monoclinic AuAs4 (P21/c)
functional: r2SCAN meta-GGA
formation energy per atom: 0.02 eV/atom

rhombohedral In3Te2Se2 (R-3m)
functional: r2SCAN+rVV10
formation energy per atom: -0.51 eV/atom

trigonal Tl2MgS2 (P-3m1)
functional: r2SCAN+rVV10
formation energy per atom: -0.90 eV/atom

tetragonal SmPdAu2 (P4/mmm)
functional: r2SCAN meta-GGA
formation energy per atom: -0.65 eV/atom

cubic CaPd2Sb (Fm-3m)
functional: r2SCAN meta-GGA
formation energy per atom: -0.73 eV/atom

orthorhombic La3Al2Ge2 (Immm)
functional: DFT (PBE)
formation energy per atom: -0.71 eV/atom

tetragonal YPt2Si2 (P4/nmm)
functional: r2SCAN meta-GGA
formation energy per atom: -1.17 eV/atom

orthorhombic Ca3SbAs (Pnma)
functional: r2SCAN meta-GGA
formation energy per atom: -1.30 eV/atom

2H-SiC (P63mc)
functional: r2SCAN meta-GGA
formation energy per atom: -0.29 eV/atom
expt.: SiC (F-43m): formation enthalpy -73.1 kJ/mol (give or take 0.033, at 298 K)

monoclinic Pd9B (Cm)
functional: r2SCAN meta-GGA
formation energy per atom: -0.11 eV/atom

Pb7HgI16 (C2/m)
functional: rev-vdW-DF2
formation energy per atom: -0.58 eV/atom

NdOS (Cmce)
functional: r2SCAN meta-GGA
formation energy per atom: -2.81 eV/atom

RbLiZnO2 (C2/m)
functional: r2SCAN meta-GGA
formation energy per atom: -1.68 eV/atom

Na2(BH4)Cl (P-4m2)
functional: r2SCAN meta-GGA
formation energy per atom: -0.80 eV/atom

trigonal Er3Pt2 (P-3m1)
functional: r2SCAN meta-GGA
formation energy per atom: -1.21 eV/atom

triclinic Cu8Sn2S9 (P1)
functional: r2SCAN meta-GGA
formation energy per atom: -0.37 eV/atom

orthorhombic Tl2PdSe2 (Cmmm)
functional: r2SCAN+rVV10
formation energy per atom: -0.42 eV/atom

GaTiTaO6 (P42nm)
functional: PBE+D3
formation energy per atom: -2.63 eV/atom

orthorhombic BaTh4IrPt4 (Cmcm)
functional: r2SCAN+rVV10
formation energy per atom: -1.15 eV/atom

triclinic BaGa2GeSe6 (P1)
functional: r2SCAN+rVV10
formation energy per atom: -0.99 eV/atom

cubic Li2RuGe (F-43m)
functional: r2SCAN meta-GGA
formation energy per atom: -0.26 eV/atom

tetragonal RbRh2P2 (I4/mmm)
functional: r2SCAN+rVV10
formation energy per atom: -0.83 eV/atom

tetragonal Cu2BeS2 (P41212)
functional: r2SCAN meta-GGA
formation energy per atom: -0.54 eV/atom

CsCl-type LaMg
functional: DFT (PBE)
formation energy per atom: -0.12 eV/atom
expt.: formation enthalpy -0.126 eV/atom (298 K)

tetragonal Ta2B (I4/mcm)
functional: r2SCAN meta-GGA
formation energy per atom: -0.59 eV/atom

tetragonal BeAl2As2I2 (P-421m)
functional: HSE06+D3
formation energy per atom: -0.54 eV/atom

I-Cu2WS4
functional: r2SCAN+rVV10
formation energy per atom: -0.53 eV/atom

monoclinic K4ZnO3 (Cc)
functional: r2SCAN meta-GGA
formation energy per atom: -1.35 eV/atom

rhombohedral Cs2BaKrO2 (R-3m)
functional: rev-vdW-DF2
formation energy per atom: -1.50 eV/atom

Li2Al3TaO8 (R-3m)
functional: r2SCAN meta-GGA
formation energy per atom: -3.01 eV/atom

cubic Ag3NbTe4 (P-43m)
functional: r2SCAN+rVV10
formation energy per atom: -0.25 eV/atom

tetragonal BaCuN (P42/mmc)
functional: r2SCAN meta-GGA
formation energy per atom: -0.39 eV/atom